Calculated properties

We ran MACE-MPA-0+D3(BJ) (machine-learned potential) on Na2Pt in Fm-3m and found that its atomic volume is 25 Å^3/atom.
When Hg3Sb2AsP3 in P31m is calculated with vdW-DF2, the atomic volume is 34 Å^3/atom.
When CaY3Pt4Zn2 in C2 is calculated with GAM, the atomic volume is 22 Å^3/atom.
When GaIn6N2As5 in R3m is calculated with DFT-PBEsol, the atomic volume is 23 Å^3/atom.
We ran PET-OMat-S+D3(BJ) (machine-learned potential) on CsCaSb in P4/nmm and found that its atomic volume is 42 Å^3/atom.
We ran DFT-HSE06 on VNb5N6 in P-62m and found that its atomic volume is 10 Å^3/atom.
We ran vdW-DF on thortveitite-type indium germanate in C2/m (ε_biax = +0.5% in the (001) plane) and found that its atomic volume is 14 Å^3/atom. When unstrained In2Ge2O7 (C2/m) is measured, the volume is 12.73 Å³/atom (300 K, diffraction).
When Zn4As2IBr in I-4 is calculated with vdW-DF-C09, the atomic volume is 26 Å^3/atom.
When BiSbTe2Br2 in Pm is calculated with HSE06+D3, the atomic volume is 34 Å^3/atom.
We ran HISS on VSi2 in Fddd and found that its atomic volume is 12 Å^3/atom. Experimentally, VSi2 (P6422) has a volume of 12.82 Å³/atom (diffraction).
We ran PET-MAD-S 1.6 (machine-learned potential) on RaPtBr6 in R-3m and found that its atomic volume is 32 Å^3/atom.
We ran DFT-PBEsol on Mn5FeAl3 in Fmm2 and found that its atomic volume is 11 Å^3/atom.
We ran DFT-r2SCAN on Ba2Sc2P2N in I4/mmm (remark: doubtful: it relaxed to a cell whose proportions differ from the given one's by over 8%) and found that its atomic volume is 29 Å^3/atom.
When NaZnCdGaO4 in I-4 is calculated with MACE-MPA-0 (machine-learned potential), the atomic volume is 14 Å^3/atom.
We ran SevenNet-0 (machine-learned potential) on YRhCoP2 in I-4m2 (remark: not the ground state) and found that its atomic volume is 15 Å^3/atom.
We ran PET-OMAD-S (machine-learned potential) on NaCl-type gallium(II) telluride and found that its atomic volume is 24 Å^3/atom. In the lab, GaTe (C2/m) shows a volume of 29.94 Å³/atom (diffraction).
We ran DFT (LDA) on ScZnGaIn in Pmmm and found that its atomic volume is 17 Å^3/atom.
We ran DFT-HSE06 on ordered Sn0.375Ge0.25Si0.375 in P3m1 and found that its atomic volume is 26 Å^3/atom.
When HfZr2BC in C2/c is calculated with DFT-r2SCAN, the atomic volume is 16 Å^3/atom.
We ran MEAM (force field) on Si2C3 in I-4m2 (under 5 GPa) and found that its atomic volume is 9 Å^3/atom.
When MgCd2Se2Te in Cmc21 is calculated with DFT-r2SCAN, the atomic volume is 30 Å^3/atom.
When Rb2NaInI4 in P2/m is calculated with DFT (LDA), the atomic volume is 40 Å^3/atom.
When FrAu3S2 in C2/m is calculated with DFT-r2SCAN, the atomic volume is 31 Å^3/atom.
When AgCu2PS4 in Pmn21 (ε_biax = +1.6% in the (001) plane) is calculated with DFT-r2SCAN, the atomic volume is 19 Å^3/atom.